Calculated properties

We ran PBEsol on TiSnSi<sub>8</sub>C<sub>10</sub> [#160] and found that its V/N is 11.1 Å^3/atom.
We ran PBEsol on C40 tantalum disilicide [#181] and found that its V/N is 14.4 Å^3/atom. As measured, it has a volume of 14.47 Å³/atom (diffraction).